Simulation summary

[HSE03] GeSSe [P3m1, trigonal], two-dimensional structure, 2-layer slab: calculated band-gap energy = 0.3 eV
[LDA (VWN)+SOC] YCl [R-3m, rhombohedral], two-dimensional structure, 2-layer slab: calculated band-gap energy = 0.0 eV
[AM05] InAl3AsPSb2 [Cm, monoclinic]: calculated band-gap energy = 0.8 eV
[HSE06] SnSb2Se2Te2 [R3m], sheet, 2 layers (remark: doubtful: the step to a band edge, which was taken from another method's bands, may not hold here): calculated band-gap energy = 0.2 eV
[PBE0@PBE] SnS [Pnma, orthorhombic], (010) face, 6.0 Å slab: calculated band-gap energy = 1.8 eV; vs measured: bulk SnS (alpha-SnS, orthorhombic Pnma): band gap 1.05 eV
[RPBE] Cu2ZrP2 [P-3m1]: calculated band-gap energy = 0.0 eV
[GGA-PBE] AlGaAs2 [P-4m2]: calculated band-gap energy = 0.9 eV
[vdW-DF] HfZrCN [R3m], (11-20) surface, 9.8 Å film: calculated band-gap energy = 0.0 eV
[rSCAN] FeNiAs4 [R-3m, rhombohedral], (11-20) face, 6.1 Å slab (remark: doubtful): calculated band-gap energy = 0.0 eV
[r²SCAN] In2GaP3 [P3m1, trigonal], (11-20) face, 10.1 Å slab: calculated band-gap energy = 1.4 eV
[HSE06] LiScS2 [R-3m]: calculated band-gap energy = 2.6 eV
[HSE06@PBE] gamma-InSe, two-dimensional structure, 3-layer slab: calculated band-gap energy = 1.3 eV; vs measured: InSe (R3m): band gap 1.55 eV (nanostructure, 4 layers, 300 K, Photoluminescence)